Simulation summary

GGA-PBEsol predicts that Na2TlTaSe4 (sodium thallium tantalum selenide) (I-42m) has an elastic Debye temperature θD of 111.1 K. r²SCAN+D3(BJ) gives La2Hf2O7 pyrochlore (remark: without LO-TO splitting) a highest optical phonon frequency at Γ of 762 cm^-1. In experiments on it, the highest zone-centre phonon is 755 cm⁻¹ (pyrochlore, powder, highest Raman-active mode, F2g, Raman spectroscopy). MACE-MPA-0 (machine-learned potential) gives the Y-Co-Zn-Al compound YCoZnAl2 (I4mm) (remark: doubtful: it relaxed to a cell whose proportions differ from the given one's by over 8%) a formation energy per atom of -0.42 eV per atom. HISS gives C1 Ge5 Si2 (P3m1) a volume of 18.9 Å³ per atom. GGA-PBEsol gives the Rh-Zn-Ga compound RhZn2Ga (P4/mmm) an elastic stiffness constant C13 of 126.2 GPa, an elastic stiffness constant C33 of 202.3 GPa, an elastic stiffness constant C44 of 72.29 GPa, an unscreened plasma energy averaged over polarisation directions of 7.127 eV, an ab-plane unscreened plasma frequency of 7.225 eV and an intraband plasma energy for polarisation parallel to the c axis of 6.927 eV. RPA@r²SCAN predicts that Ca2SeH2 (I4/mmm) has a formation energy per atom of -1.26 eV per atom. optB88-vdW predicts that Ca2FeO3 (calcium iron oxide) (P-3m1) has a largest atomic spin magnetic moment of 3.553 μB. DFT-LDA predicts that kesterite Cu2ZnGeS4 (I-4) (+1.5% biaxial strain in the (110) plane) has a theoretical minimum direct energy gap of 0.570 eV. Measurements on unstrained Cu2ZnGeS4 (I-4) find a band gap of 2.11 eV (10 K, optical transmission). GGA-PBEsol gives CsRbLi2S2 (cesium rubidium lithium sulfide) (P4mm) a bulk modulus of 24 GPa. SevenNet-l3i5+D3(BJ) (machine-learned potential) gives Ag2 Cd1 Se4 Si1 (I-42m) (uniaxial [001] strain of +0.5%) a volume of 25.4 Å³ per atom. r²SCAN+rVV10 gives Rh2Ru (Immm) (on the lattice of Rh2Ni) an electronic DOS in a window of about ±0.2 eV centered on the Fermi energy of 0.839 states/eV per atom and a ⟨vF⟩ of 5.411 10⁵ m/s. TM predicts that MgTiAuPd (F-43m) has a formation energy per atom of -0.47 eV per atom. HSE12s gives CdPbF6 (cadmium lead fluoride) (R-3) (remark: doubtful: it relaxed to a cell whose proportions differ from the given one's by over 8%) a theoretical band gap of 4.66 eV. GGA-PBEsol predicts that the Cu-Sn compound Cu4Sn (I4/m) ((001) biaxial strain, ε = -0.8%) (remark: without LO-TO splitting) has a highest optical phonon frequency at Γ of 206 cm^-1. PBEsol+D3(BJ) gives K2LiF3 (C2/c) a largest normal-mode wavenumber at the simulation cell's Brillouin-zone center of 401.2 cm^-1. DFT-LDA gives SnTaNbO6 (tin tantalum niobium oxide) (Cm) an effective mass of electrons of 1.02 m0.